Computed values

compound & space group & theory & remark & formation energy from the elements [eV/atom] & experimental value \\
\hline
Ba3Pd2Cd2 & Immm & DFT-LDA & doubtful: it includes the strain energy of another functional's geometry & -0.4 & - \\
YTaO4 & P2_1 & r2SCAN meta-GGA & doubtful: it includes the strain energy of another functional's geometry & -3.5 & YTaO4 (M' monoclinic, P2/c): formation enthalpy -2067 kJ/mol, or -3.571 eV/atom (powder, 298 K, oxide melt solution calorimetry with literature oxide enthalpies) \\
TaRu4Al3 & P4/mmm & OFR2 & - & -0.7 & - \\
OsTe2Br12 & C2/m & optB88-vdW & doubtful: it includes the strain energy of another functional's geometry & -0.6 & - \\